Calculated properties

Calculations on Lu2Si2O7 (P2_1/m) with r2SCAN+D3(BJ) yield a calculated electronic band gap of 5.7 eV. When Lu2Si2O7 (C2/m) is measured, the optical gap is 7.15 eV (10 K, exciton peak in synchrotron VUV luminescence excitation).

Calculations on HfZrSi2O8 (C2/m) with PBEsol yield an E_f of -3.0 eV atom⁻¹.

Calculations on BaHg2SnSe4 (I222) with PBE yield a calculated density of 6.543 g/cc, a mean nearest-neighbor separation of 2.737 Å, a cell length a of 6.994 Å, a b-axis length of 8.391 Å, a lattice parameter c of 8.416 Å and an average nearest-neighbor distance at the 2-coordinate Hg site of 2.777 Å.

Calculations on WMoO6 (P4cc) (-1% biaxial strain in the (100) plane) with PBEsol yield an average volume per atom of 13 Å³/atom.

With r2SCAN+D4, we obtain for AlN a calculated direct gap Eg,dir of 4.950 eV. Experimentally, it has a band gap of 6.2 eV (2H, direct).

Calculations on Mn2GeB (Pmn2_1) with PBEsol yield an average volume per atom of 11 Å³/atom.

Calculations on W3GeSi5 (Fmm2) (at p = 16 GPa) with r2SCAN yield an average volume per atom of 13 Å³/atom.

With r2SCAN, we obtain for Fe2CoNi (Amm2) (remark: doubtful: it relaxed to a cell whose proportions differ from the given one's by over 8%) a density of states within about 0.4 eV of the Fermi energy of 0.766 states/eV per atom, a spin polarisation near the Fermi level of -65.32 % and a largest local spin magnetic moment μ_spin of 3.086 Bohr magnetons.

With LDA, we obtain for PbGeBr2I2 (R-3m) an E_f of -1.1 eV atom⁻¹.

Calculations on B1 InAs with PBEsol yield an average volume per atom of 22 Å³/atom. Experimentally, InAs (F-43m) has a volume of 27.79 Å³/atom (diffraction).

With PBEsol, we obtain for InB2N3 (Cmc2_1) an arithmetic mean of the Voigt and Reuss shear moduli of 152.6 GPa, a Young's modulus (Voigt–Reuss–Hill average) of 383.7 GPa, an isotropic Poisson ratio (VRH) of 0.257, a polycrystalline longitudinal sound velocity of 8.844 km s⁻¹ and an isotropic aggregate VS of 5.057 km s⁻¹.

With MACE-MPA-0 (machine-learned potential), we obtain for L12 NiPt3 (Pm-3m) (-3.6% biaxial strain in the (110) plane) an energy difference ΔE with respect to the unstrained lattice of 37.77 meV per atom and an avg. in-plane stress (+ = tension) of -10.42 GPa.

Calculations on ordered GeS0.25Se0.5Te0.25 (Pm) with PW91 yield a calculated electronic band gap of 0.7 eV.

Calculations on Be15V6Cu8 (Fm-3m) with PBE yield a magnetic moment of 0.0 Bohr magnetons per atom.

With PBEsol, we obtain for ordered Cd0.25Zn0.75O (Amm2) an E_f of -1.3 eV atom⁻¹.

Calculations on Sr2SnTiO6 (I4/m) with PBEsol yield a calculated density of 5.805 g/cc, a mean nearest-neighbor separation of 2.092 Å and a cell length a of 5.585 Å.

With PBEsol, we obtain for ordered Cd0.5Zn0.5Al2O4 (F-43m) (at p = 20 GPa) an average volume per atom of 9 Å³/atom.

With PBE, we obtain for ScTaO4 (P2_1/c) (under biaxial strain of -2.4% in the (001) plane) an average volume per atom of 12 Å³/atom.

With MACE-MPA-0 (machine-learned potential), we obtain for wurtzite AlSb (under biaxial strain of +1.2% in the (0001) plane) an energy difference ΔE with respect to the unstrained lattice of 2.734 meV per atom and an avg. in-plane stress (+ = tension) of 1.199 GPa.

Calculations on HfWCSi (R3m) (under biaxial strain of -0.8% in the (0001) plane) with r2SCAN yield a density of states within about 0.2 eV of the Fermi energy of 0.304 states/eV per atom, an average Fermi velocity of 3.803 10⁵ m/s, an energy difference ΔE with respect to the unstrained lattice of 1.569 meV per atom and an avg. in-plane stress (+ = tension) of -1.950 GPa.

Calculations on CdAg6Cl8 (Fm-3m) with PBEsol yield a directional harmonic mean hole mass ⟨1/mh*⟩⁻¹ of 0.660 mₑ.

With LDA, we obtain for SrZn2PAs (P3m1) an E_f of -0.7 eV atom⁻¹.

Calculations on InGaSb2 (P3m1) (-1% uniaxial strain along [11-20]) with PET-OMat-S (machine-learned potential) yield an average volume per atom of 33 Å³/atom.

Calculations on Bi2FeAlO6 (Pmm2) (under biaxial strain of +1% in the (001) plane) with rev-vdW-DF2 (remark: not the ground state) yield a cell length a of 3.724 Å, a b-axis length of 7.438 Å, a lattice parameter c of 4.651 Å, a calculated density of 7.692 g/cc, a mean nearest-neighbor separation of 1.951 Å and a smallest first-neighbour distance of bismuth of 2.321 Å.